At the r²SCAN level, cubic MgZrCu4 (No. 216) shows an average volume per atom of 14.3 A^3/atom.
At the GGA-PBEsol level, cubic perovskite BaFeO3 shows an average volume per atom of 11.9 A^3/atom. Experiment gives BaFeO3 (R3m) a volume of 13.08 Å³/atom (293 K, diffraction).
At the PET-MAD-S 1.6 (machine-learned potential) level, wurtzite zinc polonide (biaxially strained by +3% in the (0001) plane) shows an average volume per atom of 33.0 A^3/atom. Measurements on unstrained ZnPo (F-43m) find a volume of 31.39 Å³/atom (diffraction).
At the r²SCAN level, In7AlSb8 (Amm2) (-3% uniaxial strain along [010]) shows an average volume per atom of 33.9 A^3/atom.